| compound | space group | system | method | remark | result | experiment |
|---|---|---|---|---|---|---|
| GeSSe | - | 2D slab, two layers, turned 180°, S over Se | PBE+D3(BJ) | doubtful | electron work function 5.51 eV | - |
| ZrTiSi2 | Pmc21 | 4 + 4 superlattice | PBE | doubtful: it includes the strain energy of another functional's geometry | formation enthalpy -0.84 eV/atom | - |
| cadmium chloride | - | 2D slab, two layers, turned 180°, Cl over Cl | MS2 | - | E_vac − E_CBM 3.94 eV | - |
| cubic gallium arsenide | - | - | B3PW91 | - | calculated energy band gap 1.53 eV | band gap 1.42 eV (300 K) |
| magnesium chloride | - | 2D slab, two layers, parallel, Cl over a deeper Cl | PBE+D3(BJ) | - | bilayer E_bind per unit area 0.185 J m-2 | - |
| magnesium phosphide | #164 | - | HSE06@PBE | - | calculated energy band gap 1.87 eV | Mg3P2 (Ia-3): band gap 1.6 eV (approximate value) |
| Cs2Sn2IBrCl4 | P4/mmm | 1 + 1 superlattice | PET-MAD-S 1.6 (machine-learned potential) | - | formation enthalpy -1.54 eV/atom | - |
| ordered W0.5Mo0.5S2 | #187 | - | HSE06@PBE | - | calculated energy band gap 1.29 eV | W0.5Mo0.5S2 (alloy, P63/mmc): band gap 1.4 eV (photoluminescence at ambient conditions) |
| BiSnSbTe4 | - | 2D slab, two layers, turned 180°, Te over a deeper Te | PBEsol | doubtful | E_vac − E_CBM 4.35 eV | - |
| ordered Zr0.5Ti0.5TaSi1.5Ge0.5 | #6 | 1 + 1 superlattice | PET-MAD-S 1.6 (machine-learned potential) | - | B_0 148 GPa | - |
| Al2SbAs | P-4m2 | 1 + 1 superlattice | PBE+D3(BJ) | - | cell volume per atom 25.8 A^3/atom | - |
| molybdenum ditelluride | - | 2D slab, two layers, turned 180°, Te over Te | rev-vdW-DF2 | - | E_vac − E_CBM 4.01 eV | - |